DFT results

| Crystal | Symmetry | Case | Functional | Result | observed |
|---|---|---|---|---|---|
| Sc2B3N5 | C2 | - | PET-MAD-S 1.6 (machine-learned potential) | lowest optical phonon at the zone centre (negative if imaginary) 140.8 cm⁻¹ | - |
| Si7C9 | Pmm2 | - | rVV10 | lowest optical phonon at the zone centre (negative if imaginary) -233.6 cm⁻¹ | - |
| ZnSiN2 (zinc silicon nitride) | R3m | uniaxial [11-20] strain of -1.5% | GGA-PBEsol | lowest optical phonon at the zone centre (negative if imaginary) 159.1 cm⁻¹ | - |
| AsPS4 | I-4 | - | GGA-PBE | lowest optical phonon at the zone centre (negative if imaginary) 18.11 cm⁻¹ | - |
| Sn2ZrNbO6 | R3m | - | MACE-MPA-0 (machine-learned potential) | lowest optical phonon at the zone centre (negative if imaginary) 60.34 cm⁻¹ | - |
| CdI2 (cadmium diiodide) | - | sheet | PET-OMat-S (machine-learned potential) | lowest optical phonon at the zone centre (negative if imaginary) 30.42 cm⁻¹ | - |
| Ba2In2MnO6 | I4/mmm | - | PET-OMat-S (machine-learned potential) | lowest optical phonon at the zone centre (negative if imaginary) -198.4 cm⁻¹ | - |
| HgI2 (mercury diiodide) | - | sheet | GGA-PBE | lowest optical phonon at the zone centre (negative if imaginary) 23.86 cm⁻¹ | - |
| MoSi2-type Au2Al | - | under uniaxial strain of -3% in the [001] direction, other dimensions fixed | GGA-PBEsol | lowest optical phonon at the zone centre (negative if imaginary) 106.5 cm⁻¹ | - |
| In4GaBSb6 | Cm | - | PET-OMAD-S (machine-learned potential) | lowest optical phonon at the zone centre (negative if imaginary) 31.43 cm⁻¹ | - |
| TaMoS4 | P-6m2 | - | PBE+D3(BJ) | lowest optical phonon at the zone centre (negative if imaginary) 27.22 cm⁻¹ | - |
| P2Se3 | P21/c | - | PBE+D3(BJ) | lowest optical phonon at the zone centre (negative if imaginary) 14.81 cm⁻¹ | - |
| Cr2Ni3Zn | P4/mmm | - | MACE-MPA-0 (machine-learned potential) | lowest optical phonon at the zone centre (negative if imaginary) 58.69 cm⁻¹ | - |
| TeP2 | P63/mmc | - | GGA-PBE | lowest optical phonon at the zone centre (negative if imaginary) -94.24 cm⁻¹ | - |
| Sb2S3 (diantimony trisulfide) | R-3m | - | r²SCAN+rVV10 | lowest optical phonon at the zone centre (negative if imaginary) 52.09 cm⁻¹ | - |
| La2O3 (lanthanum sesquioxide) | P-3m1 | - | GGA-PBE | lowest optical phonon at the zone centre (negative if imaginary) 96.91 cm⁻¹ | - |
| wurtzite InN | P63mc | -1% biaxial strain in the (11-20) plane | PW91 | lowest optical phonon at the zone centre (negative if imaginary) 75.92 cm⁻¹ | - |
| Mg3Bi2 (trimagnesium dibismuthide) | P-3m1 | lattice parameters set to Mg3Sb2 values | r2SCAN meta-GGA | lowest optical phonon at the zone centre (negative if imaginary) 61.94 cm⁻¹ | - |
| HCdOCl | P63mc | - | GGA-PBE | lowest optical phonon at the zone centre (negative if imaginary) 17.52 cm⁻¹; mean electronic relative permittivity 3.470; long-wavelength refractive index (mean over directions) 1.863; birefringence (extraordinary less ordinary index) -0.119 | - |
| wurtzite zinc monoxide | P63mc | ε_biax = -1.5% in the (0001) plane | PET-MAD-S 1.6 (machine-learned potential) | lowest optical phonon at the zone centre (negative if imaginary) 87.40 cm⁻¹ | - |
| AlB3P4 | P-43m | - | DFT-LDA | lowest optical phonon at the zone centre (negative if imaginary) 212.0 cm⁻¹ | - |
| ordered Si0.5Ge0.5 | I-4m2 | -2.4% (001) biaxial strain, out-of-plane dimension fixed | GFN1-xTB (tight binding) | lowest optical phonon at the zone centre (negative if imaginary) 64.87 cm⁻¹ | - |
| CdZnSSe | Pmm2 | +2.25% biaxial strain in the (100) plane, other dimensions held | GGA-PBEsol | lowest optical phonon at the zone centre (negative if imaginary) 62.25 cm⁻¹ | - |
| AgCuZrS3 | Cmcm | - | PET-OMat-S (machine-learned potential) | lowest optical phonon at the zone centre (negative if imaginary) 11.42 cm⁻¹ | - |
| AlOCl | Pmmn | -2% uniaxial strain along [100] | MACE-MPA-0+D3(BJ) (machine-learned potential) | lowest optical phonon at the zone centre (negative if imaginary) 113.6 cm⁻¹ | - |
| FePd2Ni3 | P4mm | - | MACE-MPA-0 (machine-learned potential) | lowest optical phonon at the zone centre (negative if imaginary) 88.91 cm⁻¹ | - |
| 4H-carborundum | P63mc | - | GGA-PBEsol | lowest optical phonon at the zone centre (negative if imaginary) 188.6 cm⁻¹; mean electronic relative permittivity 7.209 | electronic permittivity 6.78 (4-layer polytype, along c, fit to measured refractive indices) |
| LuGaPAs | Pmm2 | -1.6% biaxial strain in the (010) plane | PET-OMat-S (machine-learned potential) | lowest optical phonon at the zone centre (negative if imaginary) 51.70 cm⁻¹ | - |
| Zr3Au | Pm-3n | lattice parameters set to Ta3Au values | PET-OMat-S (machine-learned potential) | lowest optical phonon at the zone centre (negative if imaginary) 102.5 cm⁻¹ | - |
| Si5CGe4 | Imm2 | ε_biax = +1.5% in the (001) plane | MACE-MPA-0 (machine-learned potential) | lowest optical phonon at the zone centre (negative if imaginary) 73.18 cm⁻¹ | - |
| WO3 (tungstia) | Cmcm | [001]–[100] shear strain: +1.5% | MACE-MPA-0 (machine-learned potential) | lowest optical phonon at the zone centre (negative if imaginary) -47.03 cm⁻¹ | - |
| PtAgCu3 | R3m | - | MACE-MPA-0 (machine-learned potential) | lowest optical phonon at the zone centre (negative if imaginary) 47.88 cm⁻¹ | - |